Calculated properties

Crystal & Symmetry & System & Functional & Lowest direct r2SCAN+G0W0 bandgap [eV] & Minimum direct gap minus fundamental gap from G0W0 on top of r2SCAN [eV] & observed \\
\hline
cubic perovskite barium zirconate & - & - & G0W0 from r²SCAN & 5.47 & 0.31 & smallest direct gap 4.86 eV (cubic perovskite, UV-visible transmittance) \\
BrCs$_4$N$_9$ & Im-3 & start: r²SCAN & G0W0 from r²SCAN & 6.82 & 0.41 & - \\
CN$_4$ThZr & R3m & start: r²SCAN & G0W0 from r²SCAN & 2.71 & 0.00 & - \\
BrLuS & Pmmn & start: r²SCAN & G0W0 from r²SCAN & 4.62 & 0.00 & - \\
double perovskite Ba2ScTaO6 & Fm-3m & - & G0W0 from r²SCAN & 5.21 & 0.00 & band gap 4.66 eV (powder, diffuse reflectance) \\
CdHgSiTe$_4$ & I-4 & - & G0W0 from r²SCAN & 1.88 & 0.00 & - \\
barium titanium sulfide & P6$_3$mc & - & G0W0 from r²SCAN & 0.86 & 0.00 & BaTiS3 (quasi-1D hexagonal, P63cm): band gap 0.28 eV (optical absorption) \\
TlCl & Cmcm & start: r²SCAN & G0W0 from r²SCAN & 4.04 & 0.09 & TlCl (Pm-3m): smallest direct gap 3.42 eV \\
KMgAs & P4/nmm & start: r²SCAN & G0W0 from r²SCAN & 2.56 & 0.05 & - \\
potassium strontium carbonate fluoride & P-6m2 & - & G0W0 from r²SCAN & 7.57 & 0.00 & optical gap 6.36 eV (single crystal, UV transmission cut-off wavelength) \\
InLi$_3$P$_2$ & I-42d & start: r²SCAN & G0W0 from r²SCAN & 2.41 & 0.00 & InLi3P2 (I41/acd): band gap 1.99 eV (powder, UV-Vis reflectance) \\
Cl$_6$KSb & C2/c & start: r²SCAN & G0W0 from r²SCAN & 4.68 & 0.00 & - \\
RaSbO3 & Fm-3m & start: r²SCAN & G0W0 from r²SCAN & 3.02 & 1.37 & - \\
ordered In$_{0.5}$Ga$_{1.5}$Se$_3$ & P1 & - & G0W0 from r²SCAN & 2.14 & 0.00 & - \\
potassium tritelluride & Immm & start: r²SCAN & G0W0 from r²SCAN & 1.55 & 0.20 & - \\
ordered K$_{0.5}$Na$_{0.5}$NbO$_3$ & Imm2 & - & G0W0 from r²SCAN & 3.79 & 0.00 & - \\